Compound, Symmetry, Theory, V/N [Å³ per atom], experiment
CuAlSe2, P42/m, HSE06, 28.3, CuAlSe2 (I-42d): volume = 21.54 Å³/atom (diffraction)
AlPd₃, Pm3̄m, PBEsol, 14.3, -